Simulation summary

Ba3P6N8O6 (#147) was studied in HSE06 hybrid DFT, where its unit-cell edge length a equals 7.412 Å, its length of lattice vector c equals 6.359 Å, its D_calc equals 4.424 g/cm3, its avg. NN distance rNN equals 1.724 Å and its P–neighbour distance averaged over the 4 closest atoms equals 1.613 Å. Measurements on Ba3P6N8O6 (P-3) find a = 7.402, c = 6.314 Å (297 K, diffraction).
K4ZnSb2 (#166) was studied in DFT (PBEsol) (remark: doubtful), where its εs equals 8.6.
La2PdCu (P4/mmm) was studied in DFT (PBEsol), where its average volume per atom equals 23.3 Å³ per atom.
Ti3Nb3C4N2 (#99) was studied in r2SCAN meta-GGA, where its density of states within about 0.4 eV of the Fermi energy equals 0.364 states/eV per atom.